Calculated properties

TaAu<sub>6</sub>Al [P4/mmm, tetragonal] | PET-OMat-S (machine-learned potential) | volume 17.8 Å³/atom
KNa<sub>2</sub>TlBrCl<sub>3</sub> [Pm, monoclinic], (001) plane strained biaxially by -3% | r2SCAN meta-GGA | volume 27.1 Å³/atom
1T-HfS2 [P-3m1] | rVV10 | volume 22.7 Å³/atom
MgVFe4 [F-43m] | r2SCAN meta-GGA (remark: doubtful) | volume 13.4 Å³/atom
In<sub>2</sub>Ga<sub>2</sub>PSbAs<sub>2</sub> [Pm, monoclinic] | AM05 | volume 26.3 Å³/atom
L12 Ag<sub>3</sub>In, +1% strain applied along the [111] axis | r2SCAN meta-GGA (remark: doubtful: the k-mesh, or the interpolation on it, may be too coarse) | volume 18.4 Å³/atom [lab value: unstrained Ag3In (Pm-3m): volume 17.79 Å³/atom (diffraction)]
Gd2S3-type yttrium oxide [Pnma, orthorhombic] | r2SCAN meta-GGA | volume 12.8 Å³/atom [lab value: Y2O3 (Ia-3): volume 14.87 Å³/atom (diffraction)]
Ta<sub>3</sub>Mo<sub>3</sub>Al<sub>2</sub>C<sub>4</sub> [P3m1, trigonal] | DFT (PBEsol) | volume 12.7 Å³/atom
Ti<sub>2</sub>CSi [Pmc2<sub>1</sub>, orthorhombic] | PET-MAD-S 1.6 (machine-learned potential) | volume 11.8 Å³/atom
Mg<sub>3</sub>Ir<sub>2</sub>RhAl<sub>3</sub> [P-62m, hexagonal] | PET-OMAD-S (machine-learned potential) | volume 15.4 Å³/atom
Hf<sub>3</sub>TaN<sub>4</sub> [Pmm2, orthorhombic] | r²SCAN+D3(BJ)-ATM | volume 11.3 Å³/atom
Li<sub>3</sub>BiS<sub>4</sub> [I-42m, tetragonal] | r²SCAN+SOC | volume 22.4 Å³/atom
Ag2CdSnSe2Te2 [Fmm2] | DFT (PBEsol) | volume 29.9 Å³/atom
KIrS<sub>2</sub> [R3m, rhombohedral], +3% strain applied along the [0001] axis | HSE06 hybrid DFT | volume 20.5 Å³/atom
Ga<sub>2</sub>Al<sub>3</sub>As<sub>5</sub> [Cm, monoclinic], pressure: 1 GPa | GFN1-xTB (tight binding) | volume 22.2 Å³/atom
InGaS2 [R3m] | HSE06+D3(BJ) | volume 23.0 Å³/atom